First-principles data

With r2SCAN+U, we obtain for Li2CoTeO6 (space group P1) a density of 4.85 g/cm³ and an energy above competing phases of 28 meV/atom.
As measured, Li2CuP (P63/mmc) has a volume of 13.67 Å³/atom (150 K, diffraction). Calculations on Li2CuP (space group P63/mmc) with r²SCAN yield a volume of 13 Å³ per atom.
With r2SCAN+rVV10, we obtain for Lu2CI2 (space group P-3m1) a theoretical band gap of 0.6 eV.
Calculations on VF3 (space group Fd-3m) with r2SCAN+U yield a net moment of 0.5 μB per atom.
With r²SCAN, we obtain for Cu3MnFeS4 (space group I-42m) an energy of formation of -0.5 eV per atom.
Calculations on CsPdF4 (space group P4/mbm) with r²SCAN yield a net moment of 0.0 μB per atom.
Calculations on La12Ni2Sn3 (space group I4/mmm) with r²SCAN yield a net moment of 0.1 μB per atom.
As measured, Pb3O4 (P42/mbc) has a volume of 18.20 Å³/atom (293 K, diffraction). Calculations on red lead (space group P42/mbc) with r²SCAN yield a volume of 19 Å³ per atom.